Simulation summary

Cu2Mo3Nb7Ti6 [P4mm], compare: mixture
functional: PBE against the same mixture
energy in PBE above the mixture of its competing phases: 38 meV per atom

ScTi3Fe8 [P3m1]
functional: DFT (r2SCAN)
magnetic moment: 1.16 μB/atom

GeReO4 [I41md]
functional: DFT (r2SCAN)
formation energy: -1.61 eV/atom

TlGd2 [P63/mmc]
functional: DFT (r2SCAN)
largest atomic moment: 7.66 μB
magnetisation: 0.00 T
size of the spin polarisation at Fermi level: 0.0 %
lead of parallel spins over the best other order: -5 meV per magnetic atom

V2BaH6 [P6/mmm]
functional: DFT (r2SCAN)
formation energy: -0.35 eV/atom

WHf3N3 [P4/nmm]
functional: DFT (r2SCAN)
calculated band gap: 0.00 eV

BiLiCs2F6 [Fm-3m]
functional: r2SCAN+rVV10
bulk modulus: 42 GPa

Sr2ReTcO6 [I4/m], transition: Curie
functional: r2SCAN linear response, mean field
mean-field Curie temperature by linear response: 1264 K

TcEuH8 [I4mm]
functional: hybrid DFT (HSE06)
calculated band gap: 0.97 eV

GaCsCl4 [I41/a]
functional: optB86b-vdW
volume: 33.2 Å³/atom
experiment: GaCsCl4 (Pnma): volume 31.91 Å³/atom (diffraction)

MnCoKF7 [Imma]
functional: r2SCAN+U
magnetic moment: 0.60 μB/atom

PdUSi [Pnma]
functional: DFT (PBE)
formation energy: -0.49 eV/atom